Simulation summary

[r2SCAN] monoclinic Ga3PAs2 in Cm, No. 8: computed largest gap near EF = 1.047 eV, computed gap between the highest occupied and lowest unoccupied levels = 1.047 eV
[HSE06] ST12 germanium: computed largest gap near EF = 0.836 eV, computed gap between the highest occupied and lowest unoccupied levels = 0.836 eV
[PBE+D3(BJ)] MgZn3O4 in Amm2, Ga substituting for Zn (site 1 of 2), 1 in 12: computed largest gap near EF = 1.022 eV, computed gap between the highest occupied and lowest unoccupied levels = 0.000 eV [measured: MgZn3O4 (alloy, P63mc): band gap 3.83 eV (film, optical absorption)]
[r2SCANh] Na3VO4 in I-42m, Ti substituting for V, 1 in 4: computed largest gap near EF = 4.303 eV, computed gap between the highest occupied and lowest unoccupied levels = 0.810 eV, net μ_spin per cell = 1 Bohr magnetons, largest local magnetic moment (spin contribution) = 0.238 Bohr magnetons
[HSE06@PBE] Sn4S7Te in R3m, neutral S-on-Sn antisite (next to 5 S and 1 Te), 24-atom cell: computed largest gap near EF = 0.902 eV, computed gap between the highest occupied and lowest unoccupied levels = 0.902 eV
[HSE06@PBE] hexagonal Ge3Si3N8 in P-6, No. 174: computed largest gap near EF = 4.606 eV, computed gap between the highest occupied and lowest unoccupied levels = 4.606 eV
[r2SCAN] rhombohedral MgZnO2 in R-3m, No. 166: computed largest gap near EF = 2.978 eV, computed gap between the highest occupied and lowest unoccupied levels = 2.978 eV [measured: Mg0.5Zn0.5O (alloy): band gap 4.5 eV (film, metastable solid solution)]
[rVV10] monoclinic W2MoS6 in Cm, No. 8, neutral tungsten-on-sulfur antisite defect (site 2 of 6), 36-atom supercell: computed largest gap near EF = 0.243 eV, computed gap between the highest occupied and lowest unoccupied levels = 0.243 eV
[LAK] rhombohedral Sc2InAlO6 in R3, No. 146: computed largest gap near EF = 4.764 eV, computed gap between the highest occupied and lowest unoccupied levels = 4.764 eV
[r2SCAN] monoclinic SnGe3SSe3 in Pm, No. 6, neutral germanium-site vacancy (next to 1 S and 2 Se), 32-atom supercell: computed largest gap near EF = 1.037 eV, computed gap between the highest occupied and lowest unoccupied levels = 0.000 eV
[PBEsol] otavite (cadmium carbonate), substitutional gallium impurity at the cadmium site, with 25% gallium: computed largest gap near EF = 1.127 eV, computed gap between the highest occupied and lowest unoccupied levels = 0.000 eV
[r2SCAN] diamond cubic Si in Fd-3m, neutral Li interstitial, 54-atom cell: computed largest gap near EF = 0.757 eV, computed gap between the highest occupied and lowest unoccupied levels = 0.000 eV [measured: undoped Si (crystalline, Fd-3m): band gap 1.1 eV]
[HSE06] LiCu3O2 in R-3m: computed largest gap near EF = 2.636 eV, computed gap between the highest occupied and lowest unoccupied levels = 2.636 eV
[PBE] monoclinic Zn2Sn2P3As in C2, No. 5, -1% (010) epitaxial strain, {100} in tetragonal indexing: computed largest gap near EF = 0.455 eV, computed gap between the highest occupied and lowest unoccupied levels = 0.455 eV
[HSE06@PBE] wurtzite zinc oxide in P6_3mc, No. 186, neutral oxygen-site vacancy, 36-atom supercell: computed largest gap near EF = 2.531 eV, computed gap between the highest occupied and lowest unoccupied levels = 2.531 eV [measured: undoped ZnO (P63mc): band gap 3.37 eV (300 K)]
[LDA] tetragonal Zn3S2Se in I-4m2, No. 119, neutral sulfur self-interstitial, biaxial ε∥ = -1.5% on (001), 30 atoms/cell: computed largest gap near EF = 1.599 eV, computed gap between the highest occupied and lowest unoccupied levels = 1.599 eV
[PBEsol] zinc-blende CdSe in F-43m, Cl substituting for Se, 1 in 16: computed largest gap near EF = 0.458 eV, computed gap between the highest occupied and lowest unoccupied levels = 0.000 eV [measured: undoped CdSe (sphalerite, F-43m): band gap 1.7 eV (300 K, direct)]
[HSE06@PBE] monoclinic As2Sb2SeTe5 in Cm, No. 8, neutral tellurium-site vacancy (site 3 of 5), 30-atom supercell: computed largest gap near EF = 0.475 eV, computed gap between the highest occupied and lowest unoccupied levels = 0.475 eV
[LDA] GeSb2S2Te2, Sn substituting for Sb (site 1 of 2) in a sheet, 25% Sn: computed largest gap near EF = 0.332 eV, computed gap between the highest occupied and lowest unoccupied levels = 0.000 eV
[HSE06@PBE] monoclinic In2Ga2AlP5 in Cm, No. 8, neutral indium-on-gallium antisite defect (site 1 of 2), 30-atom supercell: computed largest gap near EF = 1.822 eV, computed gap between the highest occupied and lowest unoccupied levels = 1.822 eV
[HSEsol] orthorhombic tungsten trioxide in Cmcm, No. 63: computed largest gap near EF = 2.350 eV, computed gap between the highest occupied and lowest unoccupied levels = 2.350 eV [measured: WO3 (monoclinic): band gap 2.6 eV (approximate value)]
[r2SCAN+D3(BJ)] hexagonal HgO in P3121, neutral Hg interstitial, 24-atom cell: computed largest gap near EF = 0.259 eV, computed gap between the highest occupied and lowest unoccupied levels = 0.144 eV [measured: undoped HgO (Pnma): band gap 1.9 eV (powder)]
[HSE06] TiSiC2 in P3m1, V substituting for Si (site 2 of 2), under +2% of biaxial strain in the (0001) plane (on the ordered crystal's own axes), 25% V: computed largest gap near EF = 0.539 eV, computed gap between the highest occupied and lowest unoccupied levels = 0.000 eV
[r2SCAN+rVV10] monoclinic Cd2Zn3SeTe4 in Cm, No. 8, neutral tellurium-site vacancy (site 4 of 4), 30-atom supercell: computed largest gap near EF = 1.229 eV, computed gap between the highest occupied and lowest unoccupied levels = 1.229 eV